Computed values

Q: What does r2SCAN give for ZnPd6Pr in Fm-3m (remark: 4f moments left out)?
A: The magnetization M is 0.00 μ_B/atom.

Task: estimate the HSE06 result for Cu3RbO4 in P4/mmm.
Answer: computed minimum vertical gap between the valence and conduction bands 2.93 eV

Task: estimate the PBE result for Sn2Ni3Ti2 in P-4m2.
Answer: enthalpy of formation -0.44 eV/atom

Task: estimate the r2SCAN result for RuTiAs in P-62m.
Answer: enthalpy of formation -0.77 eV/atom

Task: estimate the r2SCAN result for NaCl2 in C2/m.
Answer: atomic volume 25.1 Å³ per atom

Q: What does r2SCAN give for ScMn2NaO6 in Pmmn?
A: The density is 4.69 g/cc and the energy of cohesion is 5.29 eV/atom.

Q: What does HSE06 give for MgZn2BeTe4 in I-42m?
A: The computed minimum vertical gap between the valence and conduction bands is 2.75 eV.

Task: estimate the PBE result for Al2BeV in P4/nmm.
Answer: magnetization M 0.00 μ_B/atom

Task: estimate the r2SCAN result for Al3CeC3 in P6_3/mmc.
Answer: density 4.75 g/cc, ΔE vs. competing phases -15 meV/atom, energy of cohesion 5.72 eV/atom and density of states at the Fermi energy 0.17 per eV per atom

Task: estimate the PBE result for BaAg2SiTe4 in I222.
Answer: atomic volume 33.0 Å³ per atom

Q: What does r2SCAN give for NdZn in Pm-3m?
A: The atomic volume is 24.7 Å³ per atom.
Experiment gives it a volume of 24.45 Å³/atom (diffraction).

Task: estimate the PBEsol result for MnLi2TeO6 in R-3.
Answer: atomic volume 10.4 Å³ per atom

Task: estimate the PBE result for W4UC4 in I4/m.
Answer: max. atomic moment 0.88 μB, magnetization 0.12 T, abs((N_↑ − N_↓)/(N_↑ + N_↓)) at EF 20 % and lowest energy among non-FM spin configurations, referenced to FM 2 meV per magnetic atom

Task: estimate the r2SCAN result for GaBeNi2Ge in P3m1.
Answer: magnetization M 0.00 μ_B/atom

Task: estimate the HSE06 result for tetragonal BiOI in P4/nmm.
Answer: computed minimum vertical gap between the valence and conduction bands 2.63 eV
Experimentally, it has a smallest direct gap of 1.94 eV (298 K, optical absorption).

Q: What does PBEsol give for CsBaAs2P5 in P21?
A: The atomic volume is 30.8 Å³ per atom.